Computed values

## Pb₂TiSnO₆ (lead titanium tin oxide) (space group Fm3̄m), uniaxially strained by +3% along [001]
PBE results
density ρ: 8.382 g cm⁻³
mean NN distance: 2.158 Å
shortest bond length from Sn to its first coordination sphere: 2.059 Å
longest Sn–X distance (X = first-shell neighbor): 2.125 Å
mean transverse normal strain: -0.815 %

## Ti2SiGe (space group Pmmm), +0.75% biaxial strain in the (001) plane
PBEsol results
atomic volume: 15 A^3/atom

## In₄NP₃ (space group R3m), uniaxially strained by -1% along [11̄00]
MACE-MPA-0+D3(BJ) (machine-learned potential) results
E_strain: 0.585 meV atom⁻¹
σ_uniaxial (tensile > 0): -0.812 GPa

## Bi (space group C2/m)
PBEsol results
remark: doubtful
DOS within ~0.2 eV of EF: 0.587 states/eV per atom
mean Fermi velocity ⟨vF⟩: 12.55 10⁵ m/s

## AuAgTe4 (space group P2/c), +0.75% uniaxial strain along [010]
r2SCAN results
atomic volume: 30 A^3/atom
measured: unstrained AuAgTe4 (P2/c): volume = 27.81 Å³/atom (diffraction)

## ScGe₂SbS₅ (space group P3m1)
GW (G0W0 from PBE) results
theoretical minimum direct energy gap: 1.013 eV

## PdTaNbSe₆ (palladium tantalum niobium selenide), atomically thin sheet, in the PdTaNbS₆ lattice
PBEsol results
remark: doubtful
DOS within ~0.2 eV of EF: 0.180 states/eV per atom

## tetragonal PbTiO3 (space group P4mm), +0.8% uniaxial strain along [110]
PBEsol results
remark: doubtful
average electron effective mass: 0.80 mₑ

## Sn₂GeSiO₈ (space group P2/m), -3% equibiaxial strain in (001)
HSE06 results
theoretical minimum direct energy gap: 3.790 eV

## CsAgF3 perovskite (space group I4/mcm), +1.5% uniaxial strain along [110]
PBE results
atomic volume: 19 A^3/atom
measured: unstrained CsAgF3 (I4/mcm): volume = 17.94 Å³/atom (diffraction)

## β′-AgZn (space group Pm3̄m)
PBE results
lattice parameter a: 3.184 Å
density ρ: 8.914 g cm⁻³
mean NN distance: 2.757 Å
shortest interatomic distance involving Ag: 2.757 Å
measured: a = 3.16 Å (β', CsCl type, 298 K)

## ordered Ge₀.₂Si₀.₈C (space group Cm), uniaxially strained by +3% along [010]
PBE results
atomic volume: 11 A^3/atom